Calculated properties

Tl2SbBi (space group P-4m2) / SCAN+rVV10 / electronic density of states near the Fermi level (within about 0.4 eV) 0.205 states/eV per atom
BaMn2Ge2 (space group I4/mmm), spins alternating (100) planes / rVV10 / electronic density of states near the Fermi level (within about 0.4 eV) 0.691 states/eV per atom / largest atomic spin magnetic moment 2.795 μB; vs lab value: BaMn2Ge2 (I4/mmm): ordered moment = 3.66 μB (for Mn, 2 K, neutron powder diffraction)
Cr7Te8 (space group C2/m) / r²SCAN / electronic density of states near the Fermi level (within about 0.4 eV) 0.371 states/eV per atom / spin polarization around the Fermi energy 72.04 % / largest atomic spin magnetic moment 3.757 μB
Sr2Nb3O8 (space group No. 12) / SCAN+rVV10 (remark: doubtful: a missing or small moment may come from starting with too little spin, or none) / electronic density of states near the Fermi level (within about 0.4 eV) 0.303 states/eV per atom
Cu3SbS4 (space group No. 215), P-43m order / BLYP / electronic density of states near the Fermi level (within about 0.4 eV) 0.327 states/eV per atom
VP2O6F2 (space group No. 147) / r²SCAN+SOC / electronic density of states near the Fermi level (within about 0.4 eV) 0.224 states/eV per atom / largest atomic spin magnetic moment 1.065 μB / magnitude of the largest atomic orbital magnetic moment 0.045 μB
Mn7Pd9 (space group I4/mmm), at 12 GPa / r²SCAN (remark: not the ground state) / electronic density of states near the Fermi level (within about 0.4 eV) 0.306 states/eV per atom / spin polarization around the Fermi energy -19.64 % / largest atomic spin magnetic moment 4.120 μB
TaSn3S5Te3 (space group No. 156) / LDA / electronic density of states near the Fermi level (within about 0.4 eV) 0.578 states/eV per atom